DFT results

PBE+D3(BJ) run on TaMo3Se8 [P-6m2], under biaxial strain of +0.8% in the (0001) plane finished: computed Eg = 0.00 eV
PBE0@PBE run on HfZr2O6 [C2], +2.4% uniaxial deformation along [100] (remark: doubtful: the pseudopotential, basis or grid may have caused an error) finished: computed Eg = 6.87 eV
rev-vdW-DF2 run on Ge2As2Te5 [P-3m1], external pressure of 3 GPa (remark: doubtful: the gap is so narrow that the bands may be crossed or inverted) finished: computed Eg = 0.04 eV
HSE06 hybrid DFT run on MgCd2ZnO4 [P3m1], under biaxial strain of -2.4% in the (10-10) plane finished: computed Eg = 1.48 eV
rVV10 run on CdSn5O6 [Cm], +1.5% uniaxial deformation along [100] finished: computed Eg = 0.27 eV
DFT-LDA run on Fe2Au3Ni3 [P-4m2] finished: computed Eg = 0.00 eV
DFT-LDA run on LaSbN2I2 [Pmm2], at 4 GPa finished: computed Eg = 0.00 eV
DFT-LDA run on NbSn2 [Fddd], +0.5% uniaxial deformation along [010] finished: computed Eg = 0.00 eV [experiment: unstrained NbSn2 (Fddd): band gap = 0 eV (a metal, no gap)]
revTPSS run on SrScSn2Si2 [Amm2] finished: computed Eg = 0.00 eV
DFT-LDA run on trigonal Se finished: computed Eg = 0.23 eV [experiment: band gap = 1.77 eV (hexagonal)]
SCAN run on ordered Sn0.25Si0.75 [R3], in the unit cell of GeSi3 finished: computed Eg = 0.34 eV
DFT-LDA run on wurtzite LiBr, -3% uniaxial deformation along [1-100] finished: computed Eg = 4.65 eV [experiment: unstrained LiBr (rock salt, Fm-3m): band gap = 7.6 eV (mostly low-temperature values)]
r2SCAN meta-GGA run on AlV [P-6m2], under biaxial strain of +1.5% in the (0001) plane finished: computed Eg = 0.00 eV
HSE06@PBE run on Ba2ZnTeO6 [Fm-3m], under biaxial strain of +2% in the (001) plane finished: computed Eg = 2.27 eV [experiment: unstrained Ba2ZnTeO6 (12-layer polytype, R-3m): band gap = 3.52 eV (powder, UV-visible absorption)]
LDA (VWN) run on Zr3N [R-3c], under biaxial strain of -2.25% in the (0001) plane finished: computed Eg = 0.00 eV
r2SCAN+rVV10 run on YAlO3 [R32] finished: computed Eg = 4.86 eV
PBE+D3(BJ) run on Sb4As3I3 [Cm], +1.5% uniaxial deformation along [001] finished: computed Eg = 0.00 eV
DFT-LDA run on CoNiSi [F-43m] finished: computed Eg = 0.00 eV
TPSS run on TaSnS2 [P6_3/mmc] finished: computed Eg = 0.00 eV [experiment: band gap = 0 eV (a metal, no gap)]
PBE+rVV10L+U run on AgCuCr2O4 [C2/m], strained +6.75% in shear between [100] and [010] finished: computed Eg = 1.79 eV
GLLB-SC run on rhombohedral BaTiO3, +0.8% uniaxial deformation along [0001] finished: computed Eg = 4.47 eV [experiment: unstrained BaTiO3 (tetragonal perovskite): band gap = 3.2 eV (approximate value)]
DFT-LDA run on In6Al2P7As [P3m1], in the unit cell of Ga6Al2P7As finished: computed Eg = 0.95 eV
PBEsol0 run on TaVO5 [Pmn2_1] finished: computed Eg = 3.92 eV
DFT (PBEsol) run on Sr2TiSnO6 [I4/m] finished: computed Eg = 3.05 eV
DFT (PBEsol) run on Sr2Cu2SiGe [Pmm2], under biaxial strain of -2% in the (001) plane finished: computed Eg = 0.00 eV
LAK run on ZrTiWN3 [P3m1] finished: computed Eg = 0.00 eV
PBE+U run on ordered Hf0.5Zr0.5O2 [Cmmm] finished: computed Eg = 3.48 eV
r2SCAN meta-GGA run on NaCl-type LuN, +1.6% biaxial strain in (001), no Poisson relaxation finished: computed Eg = 0.17 eV [experiment: unstrained LuN (rock-salt, Fm-3m): band gap = 1.55 eV]
HSE06 hybrid DFT run on Pb3ZrHf2O9 [Cmmm] finished: computed Eg = 3.50 eV
DFT (PBEsol) run on Hf4WC5 [R-3m], +1% biaxial strain in the (0001) plane finished: computed Eg = 0.00 eV
DFT (PBEsol) run on Cr4MnFeB4 [P4/m], +1.5% uniaxial strain along [001] finished: computed Eg = 0.00 eV
HSE06 hybrid DFT run on Hf2TiSiO8 [Cmm2] finished: computed Eg = 3.67 eV